Benchmark for PrZr2F11 (Ibam)

Volume. Calculations give 15.47 Å³/atom with DFT (r2SCAN). In the lab it is 15.02 Å³/atom (293 K, diffraction).